First-principles data

We ran RPBE+D3 on orthorhombic ordered CdBr1.5Cl0.5 (space group Fmm2) and found that its harmonic mean of the directional hole effective masses is 1.022 m_0.

We ran DFT (PBEsol) on Pt2LiAg3H4 (space group C2) and found that its cell volume per atom is 11.1 Å³/atom.

We ran DFT (PBE) on a substitutional F impurity at the O site in cubic titanium dioxide (space group Fd-3m) (F doping level: 6.25%) (remark: doubtful) and found that its M_tot per cell is 0.407 Bohr magnetons and its highest spin magnetic moment among all atomic sites is 0.063 Bohr magnetons.

When the (110) face of cubic CoCuAl (space group F-43m) (3.9-Å-thick slab) is calculated with DFT (PBE), the net magnetic moment μ is 0.36 Bohr magnetons per atom.

When the (11-20) face of trigonal ordered In0.5Al0.5Sb (space group P3m1) (4.5-Å-thick slab) is calculated with WC, the VBM depth below vacuum is 5.23 eV.

We ran WC on tetragonal NiPtMn2 (space group I4/mmm) (remark: not the ground state) and found that its net magnetic moment μ is 2.18 Bohr magnetons per atom.

When the (11-20) face of trigonal CdMnTe2 (space group P3m1) (4.5-Å-thick slab) is calculated with DFT (PBE) (remark: not the ground state), the net magnetic moment μ is 1.25 Bohr magnetons per atom.

We ran r2SCAN meta-GGA on the (100) face of orthorhombic In2AlP2As (space group Imm2) (8.3-Å-thick slab) and found that its VBM depth below vacuum is 5.60 eV.

When neutral Mn on the As site in tetragonal LiMnAs (space group P4/nmm) (24 atoms per supercell) is calculated with DFT (PBEsol), the near-Fermi-level density of states (DOS, window half-width ≈ 0.4 eV) is 0.491 states/eV per atom, the M_tot per cell is 0.003 Bohr magnetons and the highest spin magnetic moment among all atomic sites is 3.451 Bohr magnetons.

When the (100) face of orthorhombic HfTiN (space group Cmmm) (13.9-Å-thick slab) is calculated with DFT (PBEsol), the near-Fermi-level density of states (DOS, window half-width ≈ 0.2 eV) is 0.614 states/eV per atom.

We ran r2SCAN meta-GGA on a thin film exposing the (001) face of CuAl5 (~13 Å thick ({111} of the parent cubic lattice)) and found that its WF is 4.18 eV.

We ran PET-OMAD-S (machine-learned potential) on monoclinic ordered TiTa0.5Nb0.5VN3 (space group C2) and found that its cell volume per atom is 9.5 Å³/atom.

We ran optB86b-vdW on a substitutional Bi impurity at the Sb site (site 2 of 2) in hexagonal GST-147 (space group P-3m1) (sublattice concentration 1/16) (remark: doubtful: it includes the strain energy of another functional's geometry) and found that its ΔE_sub is -0.24 eV.

We ran PET-OMat-S (machine-learned potential) on a neutral N self-interstitial in gallium nitride (36-atom host supercell, Ga-rich regime) and found that its formation energy is 5.34 eV.

When a neutral In vacancy (site 4 of 4) in In4AlP5 (space group Cm) (30-atom cell) is calculated with DFT (PBE) (remark: doubtful: the moment doesn't fit the electron count, so bands are partly filled on this k-mesh), the M_tot per cell is 0.580 Bohr magnetons and the highest spin magnetic moment among all atomic sites is 0.141 Bohr magnetons.

We ran DFT (PBE) on monoclinic Fe3Ni2 (space group C2/m) and found that its a-axis length is 8.314 Å, its b is 2.505 Å and its lattice parameter c is 6.216 Å.

When the (11-20) face of ε-nickel nitride (11.5-Å-thick slab) is calculated with DFT (PBEsol), the near-Fermi-level density of states (DOS, window half-width ≈ 0.2 eV) is 0.767 states/eV per atom.

When a substitutional Si impurity at the Sb site (site 2 of 2) in a sheet of GST124 (Si doping level: 25%) is calculated with DFT (PBEsol), the separation of the outermost nuclei along the surface normal is 10.92 Å, the mean distance between the dopant and its 6 nearest neighbours is 2.857 Å and the relative variation of the area per atom is -3.888 %.

We ran DFT (PBEsol) on monoclinic Al3In3SbAs4P (space group Cm) and found that its empirical Vickers hardness estimate is 4.717 GPa, its aggregate compressional wave velocity V_P is 4.705 km/s, its aggregate shear-wave velocity V_S is 2.578 km/s and its Debye temperature from elastic wave velocities is 289.4 K.

We ran r2SCAN meta-GGA on the (001) face of tetragonal Ti2Cu (space group I4/mmm) (15.9-Å-thick slab) and found that its near-Fermi-level density of states (DOS, window half-width ≈ 0.2 eV) is 1.214 states/eV per atom.

We ran r2SCAN meta-GGA on orthorhombic TiTaCoAl3 (space group Amm2) and found that its a-axis length is 3.948 Å, its b is 3.682 Å, its lattice parameter c is 12.14 Å, its volumetric mass density is 6.939 g/cm3, its mean nearest-neighbor separation is 2.633 Å and its shortest nearest-neighbor distance is 2.575 Å.

When a neutral vacant N site (next to 1 Ta and 5 W) in monoclinic TaW3N4 (space group C2) (24 atoms per supercell) is calculated with LAK, the near-Fermi-level density of states (DOS, window half-width ≈ 0.4 eV) is 0.324 states/eV per atom.

We ran PET-OMAD-S (machine-learned potential) on Pb substituting for Mg (next to 6 Cd and 6 Mg) in Mg2Cd (space group Cmcm) (1 in 24) and found that its ΔE_sub is 0.29 eV.

We ran DFT (PBE) on the (110) face of tetragonal SnIrO4 (space group I4_1md) (4.6-Å-thick slab) and found that its near-Fermi-level density of states (DOS, window half-width ≈ 0.2 eV) is 0.774 states/eV per atom.

When a substitutional Bi impurity at the S site (site 4 of 5) in 15R-zinc sulfide (sublattice concentration 1/20) is calculated with r2SCAN meta-GGA (remark: doubtful: the moment doesn't fit the electron count, so bands are partly filled on this k-mesh), the M_tot per cell is 0.778 Bohr magnetons and the highest spin magnetic moment among all atomic sites is 0.137 Bohr magnetons.

We ran HSE06 hybrid DFT on a substitutional Au impurity at the Pt site in triclinic platinum(II) iodide (space group P-1) (sublattice concentration 1/12) and found that its theoretical electronic gap between occupied and empty levels is 0.529 eV and its highest spin magnetic moment among all atomic sites is 0.192 Bohr magnetons.

We ran r2SCAN meta-GGA on the (11-20) face of rhombohedral ordered Hg0.8Zn0.2Te (space group R3m) (4.5-Å-thick slab) and found that its CBM depth below vacuum is 3.60 eV.

We ran RPBE+D3 on rhombohedral K4BePAs (space group R3m) (remark: doubtful) and found that its mean electronic dielectric constant ε_∞ is 4.352 and its long-wavelength refractive index n_∞ averaged over polarisation directions is 2.086.

When a neutral vacant Pt site in a sheet of platinum disulfide (36 atoms per supercell) is calculated with revPBE, the M_tot per cell is 4 Bohr magnetons and the highest spin magnetic moment among all atomic sites is 0.550 Bohr magnetons.

When a neutral vacant S site (next to 3 W) in hexagonal ordered W0.5Mo0.5S2 (space group P-6m2) (24 atoms per supercell) is calculated with DFT (PBE), the theoretical largest energy gap near the Fermi level is 0.456 eV and the theoretical electronic gap between occupied and empty levels is 0.456 eV. When undoped W0.5Mo0.5S2 (alloy, P63/mmc) is measured, the band gap is 1.4 eV (photoluminescence at ambient conditions).

When As substituting for S (site 5 of 6) in WTiMoS6 (space group P3m1) (16.7% As) is calculated with rev-vdW-DF2, the near-Fermi-level density of states (DOS, window half-width ≈ 0.4 eV) is 0.504 states/eV per atom.

We ran MACE-MPA-0 (machine-learned potential) on tetragonal SiGe2N4 (space group I-42d) and found that its cell volume per atom is 11.1 Å³/atom.